In experiments on Al0.5Ga1.5O3 (alloy, monoclinic beta, C2/m), the band gap is 5.15 eV (film, XPS energy loss onset). Ga3AlO6 (space group P-1) was studied in DFT (r2SCAN), where its calculated energy gap equals 3.46 eV. MgB12H9 (space group P-3m1, #164) was studied in hybrid DFT (HSE06), where its calculated energy gap equals 5.26 eV. Ca2La3Ge5 (space group Cmcm, #63) was studied in DFT (r2SCAN), where its calculated energy gap equals 0.00 eV. Ga5P3Se2S (space group Pmm2, #25) was studied in hybrid DFT (HSE06), where its calculated energy gap equals 2.35 eV. Cs2Ag3ZrF12 (space group C2, #5) was studied in hybrid DFT (HSE06), where its calculated energy gap equals 2.65 eV. Within DFT (r2SCAN), Sr2YF7 (space group P2_1/c, #14) is found to have a calculated energy gap of 7.95 eV. When SrSn4 (Cmcm) is measured, the band gap is 0 eV (a metal, no gap). Within DFT (r2SCAN), SrSn4 (space group R-3m, #166) is found to have a calculated energy gap of 0.00 eV. Within r2SCAN+U, CuZnV2O6 (space group C2, #5) is found to have a calculated energy gap of 0.49 eV.